| formula | space group | system | functional | result | measured |
|---|---|---|---|---|---|
| InGaTe2 | I222 | -4.5% equibiaxial strain in (001) | DFT (PBE) | unit-cell edge length a 6.691 angstrom; b lattice parameter 8.020 angstrom; length of lattice vector c 8.920 angstrom; calculated density 6.101 g/cm³; mean nearest-neighbor separation 2.860 angstrom; distance from tellurium to the closest atom in its first coordination shell 2.673 angstrom | - |
| GaAlN2 | P3m1 | - | DFT (PBEsol) | unit-cell edge length a 3.146 angstrom; length of lattice vector c 5.096 angstrom; calculated density 4.742 g/cm³; mean nearest-neighbor separation 1.909 angstrom; distance from nitrogen to the closest atom in its first coordination shell 1.898 angstrom; maximum first-shell N–neighbour separation r_max 1.960 angstrom | - |
| Fe3Sn | P63/mmc | ↑↓↑↓ spin stacking of (0001) planes | DFT (PBEsol) | unit-cell edge length a 5.262 angstrom; calculated density 9.063 g/cm³; mean nearest-neighbor separation 2.483 angstrom | Fe3Sn (D0_19, P63/mmc): a = 5.46, c = 4.36 Å (phase stable 760-900 C) |
| Ge3Si | P3m1 | -1.5% uniaxial strain along [0001] | DFT (PBEsol) | unit-cell edge length a 3.956 angstrom; length of lattice vector c 6.411 angstrom; calculated density 4.702 g/cm³; mean nearest-neighbor separation 2.403 angstrom; distance from silicon to the closest atom in its first coordination shell 2.389 angstrom; maximum first-shell Si–neighbour separation r_max 2.406 angstrom | - |
| Mg2MnP2O8 | P21/c | - | PBE+U | unit-cell edge length a 5.133 angstrom; b lattice parameter 8.519 angstrom; length of lattice vector c 9.080 angstrom; angle between the a and c axes of the conventional cell 120.6 ° | a = 5.113 Å (X-ray powder diffraction, on the paper's own axes) |
| FeB-type lanthanum monosilicide | - | - | r2SCAN meta-GGA | unit-cell edge length a 8.494 angstrom; b lattice parameter 4.008 angstrom; length of lattice vector c 6.071 angstrom; calculated density 5.366 g/cm³; mean nearest-neighbor separation 2.834 angstrom | a = 8.38, b = 3.99, c = 6.02 Å (diffraction, on the paper's own axes), density 5.386 g/cm³ (orthorhombic, X-ray density) |
| Sc2Ni2SnTe | R3m | under 3 GPa pressure | DFT (PBEsol) | unit-cell edge length a 4.244 angstrom; length of lattice vector c 20.78 angstrom; calculated density 6.973 g/cm³; mean nearest-neighbor separation 2.563 angstrom; distance from nickel to the closest atom in its first coordination shell 2.523 angstrom; maximum first-shell Ni–neighbour separation r_max 2.650 angstrom | - |
| hexagonal barium titanium sulfide | P63/mmc | under 4.5 GPa pressure | DFT (PBE) | unit-cell edge length a 6.583 angstrom; length of lattice vector c 5.698 angstrom; calculated density 4.370 g/cm³; mean nearest-neighbor separation 2.586 angstrom; distance from sulfur to the closest atom in its first coordination shell 2.409 angstrom; maximum first-shell S–neighbour separation r_max 2.409 angstrom | BaTiS3 (2H-BaNiO3 type, P63/mmc) at ambient pressure: a = 6.743, c = 5.832 Å |